DFT results

Compound; Space group; Case; Theory; Remark; Result; observed
C6H18Cr2N12; R-3; at 1 GPa; r2SCAN; -; net magnetic moment 0.2 μB per atom; -
Mn3Pt5; P2/m; (001)-plane biaxial strain: -1%; PBEsol; -; "lattice constant a 5.371 Å; lattice constant b 3.819 Å; lattice constant c 5.481 Å; density 16.84 g/cm³; mean distance to the nearest neighbour 2.651 Å; shortest distance from Mn to its first shell of neighbours 2.625 Å"; -
PtCo3Ni; R3m; -; HSEsol; doubtful: the cell isn't fully relaxed; "density of states within about 0.2 eV of the Fermi level 0.362 states/eV per atom; spin polarisation near the Fermi level -34.98 %; largest spin moment on one atom 2.247 μB"; -
zirconium triselenide (ZrSe3); Cmcm; at 1 GPa; r2SCAN+D3(BJ); -; "lattice constant a 5.385 Å; lattice constant b 18.81 Å; lattice constant c 3.743 Å; density 5.747 g/cm³; mean distance to the nearest neighbour 2.539 Å"; -
Ga2AlN2Sb; P6_3mc; at 1 GPa; r2SCAN+D3(BJ); -; change in volume -1.632 %; -
Ba2CoZnN2; Pmmm; -; PET-OMat-S (machine-learned potential); -; "shear modulus (Hill average) 33.40 GPa; Young's modulus (Hill average) 86.54 GPa; highest zone-centre vibration of the computed cell 698.9 cm⁻¹; Poisson's ratio (Hill average) 0.296; longitudinal speed of sound in a polycrystal 4.450 km/s; transverse speed of sound in a polycrystal 2.397 km/s"; -
NaHg; Pm-3m; at 4 GPa; PBEsol; -; volume 21 Å³ per atom; NaHg (Cmcm) at ambient pressure: volume 25.26 Å³/atom (diffraction)
SrRhO3; Imma; -; PBEsol; -; "density of states within about 0.2 eV of the Fermi level 0.707 states/eV per atom; spin polarisation near the Fermi level -32.46 %; largest spin moment on one atom 0.427 μB"; -
TaNb3As4Se4; C2; at 10 GPa; r2SCAN; -; density of states within about 0.4 eV of the Fermi level 0.548 states/eV per atom; -
In2CrO6; I-42m; -; HSE06; -; calculated smallest direct gap 3.499 eV; -
Cu4O3; I4_1/amd; ε_[100] = +1.5%, uniaxial; r2SCAN; -; volume 12 Å³ per atom; unstrained Cu4O3 (I41/amd): volume 12.09 Å³/atom (diffraction)
BaSbO3; C2/m; -; r2SCAN; -; volume 15 Å³ per atom; -